Computed values

According to GGA-PBEsol, Rb₂NiO₂ (space group No. 139) has an average volume per atom of 22.1 Å3/atom. Experiment gives it a volume of 22.82 Å³/atom (diffraction). At the GGA-PBEsol level, LaBiAl₂O₆ (space group No. 155) shows an average volume per atom of 10.8 Å3/atom.